## rhombohedral ordered Mg₀.₂₅Cd₀.₂₅Zn₀.₅S in No. 160, -2.4% uniaxial strain along [11-20]
r2SCAN meta-GGA results
energy relative to the unstrained cell: 2.821 meV/atom
uniaxial stress, positive in tension: -1.748 GPa

## hexagonal vanadium(IV) sulfide in No. 186
HSE06+D3(BJ) results
remark: not the ground state; doubtful
volume: 15.6 Å³/atom

## hexagonal Br1 H1 I1 Y1 in No. 186, +2% uniaxial strain along [0001], other dimensions held
rVV10 results
energy relative to the unstrained cell: 1.000 meV/atom
uniaxial stress, positive in tension: 0.617 GPa

## CdZn4SeTe4 in R3m
HISS+SOC results
calculated smallest direct gap: 1.300 eV

## CrAlS3 in Cmc21, on the lattice of CrAlSe3
r2SCAN+rVV10 results
largest spin moment on one atom: 3.002 μB

## cubic titanium trialuminide, +1% uniaxial strain along [110]
HSE06 hybrid DFT results
calculated band gap: 0.00 eV
lab value: unstrained TiAl3 (phase not stated): band gap 0 eV (metallic, no gap)

## tetragonal Ag1 Al1 Ta1 in No. 107
r2SCAN meta-GGA results
phonon-limited resistivity at 300 K: 28.3 μΩ cm

## monoclinic indium sulphide in No. 12
HSE06 hybrid DFT results
calculated band gap: 1.81 eV
lab value: In2S3 (I41/amd): band gap 2.12 eV (powder, optical characterisation)

## gamma''-NbNi₃, +0.5% uniaxial strain along [110]
DFT (PBEsol) results
lowest optical phonon at the zone centre (negative if imaginary): 183.0 cm⁻¹

## rhombohedral Ag1 Ba2 Cu2 in No. 166
PET-MAD-S 1.6 (machine-learned potential) results
volume: 33.7 Å³/atom

## Cd6S5Se in C222
r2SCAN meta-GGA results
calculated smallest direct gap: 1.436 eV

## MgZn3Se2Te2 in Amm2
PET-OMAD-S (machine-learned potential) results
remark: without LO-TO splitting
highest zone-center phonon frequency: 288 cm-1

## Rh3Cu2In in P4/mmm
DFT (PBEsol) results
remark: without LO-TO splitting
highest zone-center phonon frequency: 240 cm-1

## Ni3In2Au in P6/mmm
r2SCAN+SOC results
calculated band gap: 0.00 eV

## TaCo2Al in Fm-3m, -0.75% uniaxial strain along [110]
PBEsol+DMFT results
largest lasting moment of a d shell in the paramagnet: 0.492 μB
largest instantaneous moment of a d shell: 1.456 μB
mass enhancement of the quasiparticles: 1.876

## tetragonal Al7 As2 P2 Sb3 in No. 119
HSE06 hybrid DFT results
calculated smallest direct gap: 1.506 eV
hole mass (harmonic mean over directions): 0.261 m_e

## tetragonal Ag2 Al1 B1 Se4 in No. 82
DFT (PBEsol) results
formation energy: -0.31 eV/atom

## cubic ordered NaCaAs₀.₂₅P₀.₇₅ in No. 215
DFT (PBEsol) results
static dielectric constant: 10.3

## RuAl2 in I4/mmm
optPBE-vdW results
formation energy: -0.66 eV/atom

## tetragonal Cs1 F5 Pb2 in No. 139
v2-sregTM results
mean electron effective mass: 0.43 m_e

## monoclinic ordered Cs₀.₂K₀.₂Rb₀.₆F in No. 8
r2SCAN meta-GGA results
mean distance from Rb to its 6 nearest neighbours: 2.825 Å
mean distance from K to its 6 nearest neighbours: 2.731 Å

## orthorhombic N3 P1 Zn2 in No. 36, +2% uniaxial strain along [100], other dimensions held
r2SCAN meta-GGA results
static dielectric constant: 10.9

## Pd2Au in I4/mmm
EAM (force field) results
volume: 15.5 Å³/atom

## In3GaAs3Sb in Pm
r2SCAN meta-GGA results
volume: 28.7 Å³/atom